Simulation summary

formula & symmetry & case & theory & remark & result & observed \\
\hline
B2 NiMn & Pm-3m & +1.6% uniaxial strain along [110] & r²SCAN & - & net spin moment 2.41 μB/atom & - \\
BiInAu & P6$_{3}$mc, no. 186 & - & MS-B86bl & - & average volume per atom 26.4 Å^3/atom & - \\
ordered CdS$_{0.5}$Se$_{0.5}$ & P$\bar{4}$m2, no. 115 & - & PET-MAD-S 1.6 (machine-learned potential) & - & minimum optical phonon frequency ω$_{min}$ at the Γ point (imaginary modes negative) 38.90 1/cm & - \\
AlCuCOCl$_{4}$ & P$\bar{1}$, no. 2 & +1% uniaxial strain along [100] & rVV10 & - & minimum optical phonon frequency ω$_{min}$ at the Γ point (imaginary modes negative) 29.51 1/cm & - \\
SnGeSi6 & P-42m & +2.4% biaxial strain in the (001) plane, other dimensions held & r²SCAN & without LO-TO splitting & maximum zone-center phonon frequency (no LO-TO splitting) 447 1/cm & - \\
BeHgMg2Se4 & R3m & on the lattice of BeHgMg2S4 & PBEsol & - & theoretical lowest direct bandgap 1.119 eV & - \\
MoTiCN & P4mm, no. 99 & - & revTPSS & - & near-Fermi-level density of states (DOS, window half-width ≈ 0.2 eV) 0.539 states/eV per atom & - \\
Mo$_{2}$V$_{5}$ & I4/mmm, no. 139 & at 2.5 GPa & r²SCAN & - & near-Fermi-level density of states (DOS, window half-width ≈ 0.2 eV) 1.174 states/eV per atom & - \\
Nb2Ru & I4/mcm & on the lattice of Nb2Fe & WC & - & theoretical E$_{gap}$ 0.00 eV & - \\
PbSi$_{2}$CGe$_{2}$ & Imm2, no. 44 & on the lattice of SnSi2CGe2 & PET-MAD-S 1.6 (machine-learned potential) & without LO-TO splitting & maximum zone-center phonon frequency (no LO-TO splitting) 552 1/cm & - \\
Cd$_{2}$RbCsAs$_{2}$ & P4mm, no. 99 & - & PBEsol0 & - & theoretical E$_{gap}$ 1.32 eV & - \\
RbCl$_{2}$F & P4/mmm, no. 123 & -0.5% uniaxial strain along [100] & r²SCAN & without LO-TO splitting & maximum zone-center phonon frequency (no LO-TO splitting) 447 1/cm & - \\
rock-salt PbTe & Fm-3m & +2.4% uniaxial strain along [111] & SevenNet-0 (machine-learned potential) & - & average volume per atom 35.6 Å^3/atom & unstrained PbTe (Fm-3m): volume = 33.36 Å³/atom (120 K, diffraction) \\
Bi2Pd & I4/mmm & - & PET-OMAD-S (machine-learned potential) & - & elastic constant C$_{44}$ 8.45 GPa; ν$_{VRH}$ 0.381; v$_{L}$ (polycrystal) 2.482 km/s; transverse sound velocity v$_{t}$ of the polycrystalline aggregate 1.090 km/s; elastic Debye temperature θ$_{D}$ 127.0 K & Debye temperature = 138 K (tetragonal beta phase, single crystal, calorimetric, relaxation calorimetry) \\
cassiterite (SnO$_{2}$) & - & -1.2% uniaxial strain along [100] & rigid-ion Morse (force field) & - & average volume per atom 11.9 Å^3/atom & unstrained SnO2 (P42/mnm): volume = 11.91 Å³/atom (diffraction) \\
rock-salt ScN & Fm-3m & - & LDA & - & ΔE$_{f}$ -2.34 eV per atom & formation enthalpy = -284.5 kJ/mol (single crystal, 298 K) \\